{"compound": "Li4Pd3As", "space_group": "I4/mmm", "method": "DFT-r2SCAN", "average volume per atom [Å³/atom]": 13.8}
{"compound": "Zn2Pt3Ba", "space_group": "No. 65", "method": "Ziman's formula (on r²SCAN's electron-phonon coupling, with PBEsol's spin-orbit correction)", "phonon-limited TCR at 300 K (r2SCAN, including any SOC correction) [% per K]": 0.342}
{"compound": "Nb3YO6", "space_group": "No. 182", "method": "DFT-HSE06", "average volume per atom [Å³/atom]": 12.6}
{"compound": "2H-copper aluminum oxide", "space_group": "No. 194", "method": "DFT-r2SCAN", "shear modulus μ [GPa]": 89, "modulus of elasticity [GPa]": 230}
{"compound": "copper aluminum ditelluride (CuAlTe2)", "space_group": "No. 122", "method": "DFT-r2SCAN", "bulk modulus B [GPa]": 56}
{"compound": "GeSbSe", "space_group": "No. 35", "method": "r²SCAN+rVV10", "average volume per atom [Å³/atom]": 29.2}
{"compound": "sodium tantalate (NaTaO3)", "space_group": "No. 167", "method": "DFT-HSE06", "computed electronic band gap [eV]": 4.18, "expt.": "NaTaO3 (perovskite, Pnma): band gap = 4.0 eV (powder, solid-state synthesis at 850 °C)"}
{"compound": "ZrWRe2N6", "space_group": "Amm2", "system": "temperature: 300", "method": "DFT-HSE06", "HSE06 κph(300 K) along the crystallographic c axis from the Peierls–Boltzmann equation [W m-1 K-1]": 80.25}
{"compound": "V2FeO6", "space_group": "No. 15", "method": "r²SCAN+U", "average volume per atom [Å³/atom]": 13.9}
{"compound": "(001)-oriented CuAl2-type NiTa2 surface", "system": "NM calculation", "method": "DFT-r2SCAN", "WF [eV]": 4.33}
{"compound": "CaTe2", "space_group": "No. 205", "method": "DFT-HSE06", "computed minimum direct band gap [eV]": 2.67, "ρ [g cm⁻³]": 4.51, "energy relative to the most stable decomposition products [meV/atom]": 56}
{"compound": "KNa4Ca4As4O16F", "space_group": "No. 82", "method": "PBEsol, at 300 K with vibrations", "mean atomic volume at T = 300 K from the PBEsol functional with lattice vibrations [Å³/atom]": 13.63}
{"compound": "alpha-cadmium diphosphide", "method": "r²SCANh", "εs": 10.0}
{"compound": "Cu6GeSi", "space_group": "No. 225", "method": "DFT-r2SCAN", "bulk modulus B [GPa]": 153}
{"compound": "AlYSeS2", "space_group": "No. 62", "method": "evGW0", "computed electronic band gap [eV]": 3.24}
{"compound": "TlSe-type thallium indium diselenide", "method": "r²SCAN+rVV10", "computed electronic band gap [eV]": 0.92, "expt.": "band gap = 1.18 eV (300 K, optical absorption edge)"}